First-principles data

DFT-PBEsol run on anatase TiO2 (I41/amd) finished: volume per atom = 11.3 Å^3/atom [measured: volume 11.36 Å³/atom (diffraction)]